Calculated properties

| formula | symmetry | system | measured | functional | ΔE_f [eV atom⁻¹] |
|---|---|---|---|---|---|
| AuAlSe2 | P42/m | - | - | DFT-r2SCAN | -0.6 |
| IIrLa2 | R-3m | - | - | r2SCAN+rVV10 | -1.2 |
| AlO6RbSi2 | Cc | - | - | DFT-r2SCAN | -3.0 |
| O6Pb2WZn | R3 | - | - | DFT-r2SCAN | -1.8 |
| As2MoSi2 | R3m | nonmagnetic calculation | - | DFT-HSE06 | -0.1 |
| Pb3SbZr5 | P63/mcm | - | - | DFT-PBEsol | -0.5 |
| YAlH6 | R-3m | - | - | r2SCAN+rVV10 | -0.4 |
| CuIn2Se4 | I-4 | - | - | r2SCAN+rVV10 | -0.5 |
| TaPtTl | F-43m | - | - | DFT-r2SCAN | -0.1 |
| Cs2HfSSe2 | C2221 | - | - | r2SCAN+rVV10 | -1.7 |
| BrOTl3 | Pnma | - | - | DFT-r2SCAN | -0.7 |
| Br2CsF | P2/m | - | - | DFT-r2SCAN | -1.5 |
| GeRuTa | Pnma | - | - | DFT-r2SCAN | -0.4 |
| Br3CdRb | Pnma | - | formation enthalpy = -727 kJ/mol (by solution calorimetry) | r2SCAN+rVV10 | -1.5 |
| C4NiSc3 | Immm | - | - | BEEF-vdW | -0.4 |
| AsPRu | Pmn21 | - | - | vdW-DF3-opt2 | -0.5 |
| BiBrSe | Pnma | - | - | r2SCAN+rVV10 | -0.6 |
| ClFHRb | Pmc21 | - | - | DFT-r2SCAN | -1.9 |
| CaO6PbTi2 | Pmn21 | - | - | r2SCAN+rVV10 | -3.0 |
| LiLuS2 | R-3m | - | - | DFT-HSE06 | -2.0 |
| AgAs3Ba3Li2 | P-6m2 | - | - | r2SCAN+rVV10 | -1.1 |
| CdHgMg | Amm2 | - | - | DFT-r2SCAN | -0.1 |
| Os2P2Sr | I4/mmm | - | - | DFT-r2SCAN | -0.8 |
| Br2N3Rb3 | C2/m | - | - | DFT-r2SCAN | -1.1 |